Compound	Symmetry	Case	Theory	Remark	Result	experiment
RbCaInP2	P-4m2	+1.2% biaxial strain in the (001) plane	PBEsol+D3(BJ)	-	computed band gap 0.87 eV	-
Al3PAs2	Cmc21	-	rSCAN	-	computed band gap 2.15 eV	-
hcp palladium	P63/mmc	-	EAM (force field)	-	lowest optical phonon at the zone centre (negative if imaginary) 80.29 cm⁻¹	-
RuPt	P-6m2	-	r2SCAN	-	density of states within about 0.2 eV of the Fermi level 1.327 states/eV per atom; mean Fermi velocity 3.700 10⁵ m/s	-
InAlAsBi	Pmm2	on the lattice of InAlAsSb	PBEsol	-	lowest optical phonon at the zone centre (negative if imaginary) 22.60 cm⁻¹	-
InGaPAs	R3m	+1.5% uniaxial strain along [0001]	r2SCAN	-	computed smallest direct gap 0.210 eV	-
rutile-type manganese(II) fluoride	-	-	PW91	not the ground state	volume 13.3 Å³ per atom	volume = 13.11 Å³/atom (diffraction)
Ba2HfZrO6	Fm-3m	-	SevenNet-0 (machine-learned potential)	-	volume 15.1 Å³ per atom	-